First-principles data

WTe2, freestanding sheet, +2% in-plane biaxial strain | GGA-PBE | ionization potential: 4.65 eV
BiS2 (C2/m), (0 0 1) surface plane, 22.0 Å slab | GGA-PBE | ionization potential: 5.05 eV
Pb4TeSSe2 (P4mm), (1 1 0) surface plane, 12.3 Å slab | HSE | ionization potential: 4.68 eV
BiSeI (Pnma), (0 1 0) surface plane, 8.4 Å slab | HSE | ionization potential: 6.32 eV [experiment: BiSeI (Pnma): ionisation energy 6.3 eV (approximate; BiOI contamination observed on sample surface)]
NaZnSb, (100) film, about 11 Å thick, with Li for the outermost Na | WC | ionization potential: 4.14 eV
AlTaO4 (I41md), (110) surface, 9.2 Å film | GGA-PBEsol | ionization potential: 7.99 eV
KVSe2 (C2/c), (0 0 1) surface plane, 5.2 Å slab | optB88-vdW | ionization potential: 4.25 eV
CdHgSeTe (R3m), (11-20) surface, 9.1 Å film | PW91 | ionization potential: 5.28 eV
Li3Bi (P63/mmc), (10-11) surface plane, 11.2 Å slab | GGA-PBE | ionization potential: 3.26 eV [experiment: Li3Bi (Fm-3m): ionisation energy 3.6 eV (photoemissive threshold)]
KSbS2 (C2/c), (0 0 1) surface plane, 14.8 Å slab | GGA-PBE | ionization potential: 4.76 eV
SnSSe, freestanding sheet | HSE (remark: doubtful) | ionization potential: 6.53 eV
orthorhombic FeSe2, (0 1 0) surface plane, 14.5 Å slab | GGA-PBEsol (remark: doubtful) | ionization potential: 4.89 eV
rutile GeO2 (P42/mnm), (1 0 0) surface plane, 4.4 Å slab | GGA-PBEsol | ionization potential: 8.60 eV
3R-WS2 (R3m), freestanding sheet, thickness 1 layer | r²SCAN | ionization potential: 5.88 eV [experiment: WS2 (R3m): ionisation energy 5.74 eV (film, 1 layer)]
ferroelectric LiNbO3 (R3c), (11-20) surface, 10.4 Å film | HSE06@PBE | ionization potential: 7.86 eV
Te2GeO6 (P21/c), (0 1 0) surface plane, 13.7 Å slab | GGA-PBEsol | ionization potential: 6.80 eV
SiO2, (110)-oriented slab, approximately 12 Å thick, with Se on the outermost O sites | PBE+D3(BJ) | ionization potential: 6.56 eV
AlOCl (Pmmn), freestanding sheet, 3 layers thick | r²SCAN+D3(BJ) | ionization potential: 8.22 eV
mixed-valence perovskite CsAuBr3, (1 0 0) surface plane, 11.9 Å slab | revTPSS | ionization potential: 6.23 eV
c-Si, (1 1 0) surface plane, H-terminated 15.4 Å slab | GGA-PBEsol | ionization potential: 4.61 eV
α-CsReO4, (0 0 1) surface plane, 7.3 Å slab | HSE06@PBE | ionization potential: 8.45 eV
cubic HgTe (F-43m), (1 1 0) surface plane, 4.6 Å slab | GGA-PBE | ionization potential: 4.94 eV [experiment: HgTe (F-43m): ionisation energy 5.5 eV (photoelectric threshold)]
YScN2 (P4/mmm), (1 1 0) surface plane, 14.2 Å slab | revPBE | ionization potential: 3.06 eV
AlN (Fm-3m), (1 1 0) surface plane, 22.9 Å slab | GGA-PBEsol | ionization potential: 4.59 eV [experiment: AlN (P63mc): ionisation energy 9.5 eV (air-exposed epitaxial film, unchanged after sputter and anneal, synchrotron ARUPS)]